Simulation summary

Calculations on stishovite (SiO2) [P42/mnm] (at 8 GPa) with r2SCAN meta-GGA yield a harmonic average of the effective mass of holes over crystal directions of 1.202 mₑ.

With r2SCAN meta-GGA, we obtain for C2 Mo1 Si1 [P4̄m2, no. 115] an average volume per atom of 11.7 A^3/atom.

Calculations on Al1 Ga2 P3 [P3m1, no. 156] with PET-OMAD-S (machine-learned potential) yield a formation energy per atom of -0.46 eV/atom.

Calculations on PdBiSe [P213] with DFT (PBEsol) yield a DOS within ~0.4 eV of EF of 0.412 states/eV per atom, an arithmetic mean of the Voigt and Reuss shear moduli of 31.04 GPa, an E_Hill of 83.99 GPa, a c11 of 146.2 GPa, a c12 of 69.84 GPa and a c44 of 27.01 GPa.

Calculations on alpha-gallium sesquioxide (at 6 GPa) with HSE06@PBE yield a calculated Eg^dir of 4.926 eV. When Ga2O3 (corundum, R-3c) at ambient pressure is measured, the smallest direct gap is 5.32 eV.

Calculations on hcp zirconium with DFT (PBEsol) yield an average volume per atom of 22.5 A^3/atom. Measurements on it find a volume of 23.28 Å³/atom (diffraction).

Calculations on calcium carbodiimide [R3̄m, no. 166] (+1.6% biaxial strain in the (0001) plane) with DFT (PBE) yield an average volume per atom of 15.2 A^3/atom. In the lab, unstrained CaCN2 (R-3m) shows a volume of 14.54 Å³/atom (diffraction).

With DFT (PBEsol), we obtain for NiCu2Al [F-43m] a unit-cell parameter a of 5.702 Å, a D_calc of 7.625 g/cm³ and a mean NN distance of 2.469 Å.

With r2SCAN meta-GGA, we obtain for B2 N1 P1 [P3m1, no. 156] a formation energy per atom of -0.32 eV/atom.

With PET-OMat-S (machine-learned potential), we obtain for α-AlF3 [R-3c] (+3% biaxial strain in the (0001) plane, other dimensions held) (remark: doubtful) a strain energy per atom of 3.060 meV atom⁻¹ and a half-trace of the in-plane stress tensor (compression negative) of 2.692 GPa.

Calculations on rocksalt magnesium selenide [Fm3̄m, no. 225] (+3.6% shear strain between [110] and [001]) with PBE0@PBE yield a calculated energy band gap of 3.19 eV. When unstrained MgSe (zinc blende, F-43m) is measured, the band gap is 4.05 eV (300 K).

Calculations on MgCN2 [R-3m] with DFT-LDA yield an average volume per atom of 10.6 A^3/atom.

With DFT (PBEsol), we obtain for delafossite copper(I) gallium oxide (at 15 GPa) a bulk modulus B0 of 230 GPa. Measurements on CuGaO2 (delafossite, R-3m) at ambient pressure find a bulk modulus of 202 GPa (powder).

Calculations on Al1 Cu1 Ru2 [I4̄m2, no. 119] with SevenNet-l3i5 (machine-learned potential) yield a c44 of 34.91 GPa, a Poisson's ratio from the Hill-averaged bulk and shear moduli of 0.423, a longitudinal sound speed in the polycrystalline material of 5.309 km s⁻¹, a transverse sound velocity vt of the polycrystalline aggregate of 1.937 km s⁻¹ and a ΘD (elastic) of 274.4 K.

With r2SCAN meta-GGA, we obtain for face-centered cubic gold (+1% biaxial strain in the (001) plane) a ρ(300 K) of 2.9 μΩ·cm. As measured, unstrained Au (fcc, Fm-3m) has a resistivity of 2.3 μΩ cm (293 K).

With DFT (PBEsol), we obtain for 3C-carborundum [F4̄3m, no. 216] (+2% uniaxial strain along [110], other dimensions held) a calculated Eg^dir of 4.256 eV. Measurements on unstrained SiC (cubic, F-43m) find a smallest direct gap of 6.0 eV (300 K).

With PET-OMat-S (machine-learned potential), we obtain for β-lithium aluminide (remark: without LO-TO splitting) a highest Γ-point phonon frequency of 361 cm^-1.

With r2SCAN+rVV10, we obtain for zincblende zinc monoxide (+0.75% biaxial strain in the (001) plane) an average volume per atom of 11.8 A^3/atom. In experiments on unstrained ZnO (P63mc), the volume is 11.90 Å³/atom (293 K, diffraction).

With PET-OMAD-S (machine-learned potential), we obtain for chalcopyrite silver aluminium diselenide [I4̄2d, no. 122] a c44 of 13.26 GPa, a Poisson's ratio from the Hill-averaged bulk and shear moduli of 0.392, a longitudinal sound speed in the polycrystalline material of 3.922 km s⁻¹, a transverse sound velocity vt of the polycrystalline aggregate of 1.656 km s⁻¹ and a ΘD (elastic) of 193.1 K.

With PET-MAD-S 1.6 (machine-learned potential), we obtain for calcium fluosilicate [Fm3̄m, no. 225] (remark: without LO-TO splitting) a highest Γ-point phonon frequency of 712 cm^-1.

Calculations on AlCl3 [R-3c] with PET-OMAD-S (machine-learned potential) (remark: without LO-TO splitting) yield a highest Γ-point phonon frequency of 365 cm^-1.

Calculations on rocksalt barium monotelluride [Fm3̄m, no. 225] (+2% biaxial strain in the (110) plane) with GW (G0W0@PBE) yield a calculated energy band gap of 2.47 eV.

Calculations on Nb1 Si1 Ta1 [P3m1, no. 156] with PET-OMAD-S (machine-learned potential) yield an average volume per atom of 17.3 A^3/atom.

Calculations on Be1 Se2 Zn1 [R3m, no. 160] (+0.5% biaxial strain in the (0001) plane) with WC yield an average volume per atom of 19.8 A^3/atom.